Compound & Symmetry & System & Method & Remark & Result & lab value \\
\hline
lithium niobate-type TiMgO3 & - & - & mTASK & - & harmonic average of the effective mass of holes over crystal directions 2.095 m0 & - \\
FrRbK2OBr2 & I4mm & - & DFT-r2SCAN & doubtful & harmonic average of the effective mass of holes over crystal directions 1.817 m0 & - \\
Al2Ca3S6 & R3, no. 146 & - & DFT (LDA) & - & harmonic average of the effective mass of holes over crystal directions 3.556 m0 & - \\
NbRhGe & F-43m & - & LMBJ & - & harmonic average of the effective mass of holes over crystal directions 0.401 m0 & - \\
half-Heusler CoTiSb & - & - & WC & - & harmonic average of the effective mass of holes over crystal directions 0.745 m0 & hole mass 0.59 m_e (half-Heusler C1b, single crystal, light holes, ARPES) \\
Cd2BaO3 & P-3m1, no. 164 & - & WC & doubtful & harmonic average of the effective mass of holes over crystal directions 1.037 m0 & - \\
AgAuAl2Se4 & I-4 & - & SCAN+rVV10 & - & harmonic average of the effective mass of holes over crystal directions 0.387 m0 & - \\
MgGeP2O8 & C2/m, no. 12 & - & WC & doubtful & harmonic average of the effective mass of holes over crystal directions 1.803 m0 & - \\
delafossite TaCuN2 & R-3m, no. 166 & on the lattice of NaTaN2 & rSCAN & - & harmonic average of the effective mass of holes over crystal directions 0.936 m0 & - \\
CsRb2I3 & P-3m1 & - & TM & - & harmonic average of the effective mass of holes over crystal directions 1.162 m0 & - \\
ordered Ga0.2Al0.8As & Imm2, no. 44 & - & DFT-PBEsol & - & harmonic average of the effective mass of holes over crystal directions 0.204 m0; modulus of rigidity (Hill average) 40.20 GPa; E_Hill 101.6 GPa; isotropic Poisson ratio (VRH) 0.264; empirically estimated Vickers hardness 6.070 GPa & - \\
LuLaMgSiO6 & R3, no. 146 & - & r2SCAN+D3(BJ)-ATM & doubtful & harmonic average of the effective mass of holes over crystal directions 1.778 m0 & - \\
KB2SbO6 & R-3, no. 148 & - & r2SCAN+D3(BJ) & doubtful & harmonic average of the effective mass of holes over crystal directions 3.164 m0 & - \\
NaHgInBr6 & P312 & - & PBEsol+D3(BJ) & doubtful & harmonic average of the effective mass of holes over crystal directions 1.515 m0 & - \\
In2AlGa3P6 & P1 & - & DFT (LDA) & - & harmonic average of the effective mass of holes over crystal directions 0.198 m0 & - \\
AlGa2ScN4 & I-4, no. 82 & - & TASK & - & harmonic average of the effective mass of holes over crystal directions 2.611 m0 & - \\
In3GaSb4Se4 & Cm & - & r2SCAN+D3(BJ) & - & harmonic average of the effective mass of holes over crystal directions 0.681 m0; highest Gamma-point phonon wavenumber of the calculated cell 239.0 cm^-1; ΔE_mix vs. Pm InSbSe and Pm GaSbSe 5.772 meV atom⁻¹ & - \\
NiSn2F6 & P-3, no. 147 & - & rVV10 & - & harmonic average of the effective mass of holes over crystal directions 3.104 m0; modulus of rigidity (Hill average) 22.58 GPa; E_Hill 57.72 GPa; c11 81.79 GPa; c12 34.22 GPa; c13 25.68 GPa & - \\
Pd4YLa3O10 & Pm, no. 6 & - & DFT-r2SCAN & doubtful & harmonic average of the effective mass of holes over crystal directions 4.310 m0 & - \\
LiBSnO4 & I-4, no. 82 & - & DFT-PBEsol & doubtful & harmonic average of the effective mass of holes over crystal directions 2.626 m0 & - \\
CdPSeO2 & C2/m & - & rVV10 & - & harmonic average of the effective mass of holes over crystal directions 0.806 m0 & - \\
Ba2SH2 & I4/mmm, no. 139 & - & N12 & - & harmonic average of the effective mass of holes over crystal directions 1.754 m0; modulus of rigidity (Hill average) 14.82 GPa; E_Hill 39.43 GPa; c11 84.75 GPa; c12 10.80 GPa & - \\
MnCu2I4 & I-42m, no. 121 & - & DFT-HSE06 & - & harmonic average of the effective mass of holes over crystal directions 0.778 m0; maximum site-projected spin moment 4.636 Bohr magnetons & - \\
SiGeS4 & P21 & - & DFT-r2SCAN & - & harmonic average of the effective mass of holes over crystal directions 1.552 m0 & - \\
Sn2BeMgAs4 & I-4, no. 82 & - & DFT-r2SCAN & - & harmonic average of the effective mass of holes over crystal directions 0.177 m0; modulus of rigidity (Hill average) 33.40 GPa; E_Hill 84.64 GPa; c11 87.86 GPa; c12 46.04 GPa & - \\
Pb7S5Se2 & R-3m, no. 166 & - & DFT-HSE06 & doubtful & harmonic average of the effective mass of holes over crystal directions 0.144 m0 & - \\
Li2ThBr6 & P-31m & - & optB88-vdW & doubtful & harmonic average of the effective mass of holes over crystal directions 1.213 m0 & - \\
Cs2H2S & I4/mmm, no. 139 & - & DFT-PBEsol & doubtful & harmonic average of the effective mass of holes over crystal directions 1.990 m0 & - \\
Pb2CaSrTeSe2S & Pm, no. 6 & - & DFT-PBEsol & - & harmonic average of the effective mass of holes over crystal directions 0.323 m0; modulus of rigidity (Hill average) 26.81 GPa; E_Hill 67.92 GPa; highest Gamma-point phonon wavenumber of the calculated cell 202.3 cm^-1; ΔE_mix vs. Pm SrCaPb2TeS3 and Pm SrCaPb2TeSe3 -12.90 meV atom⁻¹; isotropic Poisson ratio (VRH) 0.267 & - \\
Pb2ZnO3 & Immm & - & DFT-PBEsol & - & harmonic average of the effective mass of holes over crystal directions 0.262 m0 & - \\
InGaAl3As5 & Imm2 & - & DFT-r2SCAN & - & harmonic average of the effective mass of holes over crystal directions 0.231 m0; modulus of rigidity (Hill average) 41.55 GPa; E_Hill 104.4 GPa; isotropic Poisson ratio (VRH) 0.257; empirically estimated Vickers hardness 6.274 GPa & - \\
ordered Hg0.125Zn0.875S & P3m1, no. 156 & - & DFT-PBEsol & - & harmonic average of the effective mass of holes over crystal directions 0.535 m0; modulus of rigidity (Hill average) 31.19 GPa; E_Hill 82.24 GPa; c11 117.2 GPa; c12 57.34 GPa & - \\